First-principles data

[AM05] A-lanthanum(III) oxide: B_0 = 120 GPa [lab value: bulk modulus = 113 GPa (powder, high-pressure equation of state)]
[PBE+D3(BJ)] HfPt3S8 in C2/m: average volume per atom = 19.3 Å^3/atom
[DFT (LDA)] ordered TiGe0.25Si1.75 in C2: density of states within about 0.4 eV of the Fermi energy = 0.354 states/eV per atom
[PBE+U] ErAgNi6O8 in R-3: average volume per atom = 11.4 Å^3/atom
[DFT-PBEsol] TaMoN2 in P-6m2: density of states within about 0.2 eV of the Fermi energy = 0.437 states/eV per atom, Fermi-surface average of v_F = 4.937 10⁵ m/s
[rSCAN] CuPt-ordered Ga2PAs in R3m: calculated minimum direct band gap = 1.135 eV [lab value: GaP0.5As0.5 (alloy, F-43m): smallest direct gap = 2.04 eV (polycrystal, 1e+17 carriers per cm³, 300 K, electroreflectance)]
[revPBE] WMoO6 in P4cc, -2% biaxial strain in the (110) plane (remark: doubtful): average electron effective mass = 0.25 m0
[PBEsol+SOC] YRh2Si2 in I4/mmm: density of states within about 0.2 eV of the Fermi energy = 0.454 states/eV per atom